Simulation summary

Ag₁₆BCa₇Se₁₆ (#8) by r2SCANh → calculated energy band gap 0.00 eV
CrIn₃₁Se₁₆Sn₁₆ (#3) by r2SCAN+rVV10 → mass density 5.46 g/cc, energy above the convex hull of competing phases 73 meV/atom, cohesive energy 3.15 eV atom⁻¹, density of states at the Fermi level 0.01 per eV per atom
B2 nickel monoaluminide (#221) by r2SCAN → shear modulus 84 GPa, elastic modulus 218 GPa; vs expt.: shear modulus = 71.5 GPa (polycrystal, 295 K), Young's modulus = 188 GPa
AuZnGa (F-43m) by r2SCAN → mean atomic volume 18.4 Å3/atom
AgInTe₄Zn₂ (#121), (001) slab by the study of adsorption in HSE06+D4 (starting from r2SCAN+rVV10's structures) → adsorption energy ΔE_H calculated with HSE06+D4 1.39 eV
FeB-type lanthanum monosilicide (#62) by r2SCAN → mass density 5.35 g/cc, energy above the convex hull of competing phases -28 meV/atom, cohesive energy 5.10 eV atom⁻¹, density of states at the Fermi level 0.70 per eV per atom; vs expt.: density = 5.43 g/cm³ (X-ray)
InMgPt (#62), (012) slab by r2SCAN+rVV10 → surface energy σ 1.31 J m⁻²
MoNi₉Zn₂ (#123) by r2SCAN → shear modulus 99 GPa, elastic modulus 257 GPa